DFT results

compound & symmetry & theory & atomic volume [Å3/atom] & lab value \\
\hline
orthorhombic Y$_3$Ru & No. 62 & DFT-r2SCAN & 26.9 & - \\
orthorhombic NiRu$_2$Pt & No. 51 & DFT-r2SCAN & 13.3 & - \\
monoclinic Sb$_2$Te$_3$ & No. 12 & r2SCAN+rVV10 & 33.3 & Sb2Te3 (R-3m): volume 31.97 Å³/atom (302 K, diffraction) \\
Fr2ZrTe3 & Cmcm & r2SCAN+rVV10 & 45.7 & - \\